DFT results

PBEsol gives monoclinic YSc₂Ga₃N₆ (No. 8) (on the lattice of YSc2In3N6) a hole conductivity effective mass (directional harmonic mean) of 0.639 m_e.
PBEsol gives tetragonal Sr₂RuTaO₆ (No. 123) a V/N of 12.6 Å^3/atom.
PBEsol gives monoclinic Ta₂NbN₃ (No. 8) (-2% biaxial strain in the (001) plane) a V/N of 10.4 Å^3/atom.
PET-OMat-S (machine-learned potential) predicts that rhombohedral YLu₂ScO₆ (No. 146) (+1% biaxial strain in the (11-20) plane) has an elastic strain energy of 2.053 meV per atom and a mean in-plane stress (negative in compression) of 2.304 GPa.
PBEsol gives orthorhombic GaAl₂B₂As₅ (No. 44) (-3% uniaxial strain along [100]) an elastic strain energy of 8.437 meV per atom and a uniaxial normal stress (compression negative) of -4.916 GPa.
HSEsol predicts that rhombohedral bismuth ferrite (BiFeO₃) (No. 161) (+1% biaxial strain in the (10-10) plane) has a net spin moment of 1.00 Bohr magnetons per atom. Experiment gives BiFeO3 (perovskite) a saturation moment per atom of 0.01 μB (in a saturating field, 5 K, weak ferromagnetism of canted antiferromagnet, epitaxial film, SQUID magnetometry).
PBE predicts that orthorhombic AuCuSn₈ (No. 21) (-3.6% biaxial strain in the (100) plane) has a longest Cu–neighbour distance in the first coordination sphere of 2.846 Å and an out-of-plane strain normal to (100) of 2.975 %.
PBE predicts that monoclinic Mg₅ZnO₆ (No. 12) (+1.5% biaxial strain in the (010) plane) has a V/N of 9.9 Å^3/atom.
PET-MAD-S 1.6 (machine-learned potential) predicts that SnSiGe2 (P3m1) (-1% biaxial strain in the (0001) plane) has a V/N of 24.7 Å^3/atom.
r2SCAN gives tetragonal Ba₂GaTaO₆ (No. 123) (remark: doubtful: it includes the strain energy of another functional's geometry) a formation enthalpy of -2.97 eV per atom.
MACE-MPA-0 (machine-learned potential) predicts that tetragonal SnWO₅ (No. 107) has a V/N of 19.4 Å^3/atom.
optB88-vdW predicts that NiSe (P4/nmm) has a density of electronic states g(E) within roughly 0.2 eV on either side of the Fermi level of 1.338 states/eV per atom and a Fermi velocity averaged over the Fermi surface of 2.791 10⁵ m/s.
PBEsol gives rhombohedral AlNi (No. 166) (+4.5% biaxial strain in the (0001) plane, other dimensions held) a ⟨dNN⟩ of 2.526 Å, a shortest Al–neighbor distance in the first coordination shell of 2.526 Å and a longest Al–neighbour distance in the first coordination sphere of 2.823 Å.
HSE06@PBE gives monoclinic magnesium metagermanate (MgGeO₃) (No. 12) (+0.75% uniaxial strain along [100]) a calculated minimum direct band gap of 4.498 eV. When unstrained MgGeO3 (Pbca) is measured, the optical gap is 5.68 eV (polycrystal, 295 K, diffuse reflectance).
r2SCAN predicts that AlB3P4 (P-43m) has a length of lattice vector a of 4.805 Å, a crystallographic density Dx of 2.743 g/cm3 and a ⟨dNN⟩ of 2.060 Å.
HSE06@PBE gives h-boron nitride (+3% uniaxial strain along [1-100], other dimensions held) a calculated minimum direct band gap of 4.686 eV. As measured, BN (hexagonal (layered), P63/mmc) has a smallest direct gap of 6.42 eV (film, 300 K, photocurrent excitation spectroscopy).
GLLB-SC predicts that tetragonal Pb₂ZrSnO₆ (No. 99) has a calculated minimum direct band gap of 4.659 eV.
EAM (force field) gives trigonal Co₁₀NiAg (No. 156) a Hill-averaged shear modulus GH of 58.20 GPa, a Young's modulus (Voigt–Reuss–Hill average) of 156.6 GPa, an elastic modulus C11 of 242.5 GPa, an elastic modulus C12 of 143.8 GPa, an elastic modulus C13 of 110.9 GPa and an elastic modulus C33 of 304.0 GPa.
MACE-MPA-0 (machine-learned potential) predicts that cubic Sc₆MgCdC₂ (No. 225) (-1.5% biaxial strain in the (001) plane) has a V/N of 18.7 Å^3/atom.
PBE gives orthorhombic CoPt₂Si₆ (No. 71) a formation enthalpy of -0.42 eV per atom.
PBEsol gives trigonal CrTiNbN₃ (No. 156) (+1% biaxial strain in the (11-20) plane) a calculated band gap Eg of 0.00 eV.
r²SCAN+D3(BJ) predicts that hexagonal WSeTe (No. 187) (+1.5% biaxial strain in the (0001) plane) has an effective mass of electrons of 0.42 m_e.
r2SCAN predicts that trigonal Mg₂CdZnTe₄ (No. 156) (P3m1 order with 10% unlike pairs) has a calculated band gap Eg of 1.70 eV.
r2SCAN predicts that orthorhombic barium monogermanide (BaGe) (No. 63) has a density of electronic states g(E) within roughly 0.2 eV on either side of the Fermi level of 0.269 states/eV per atom.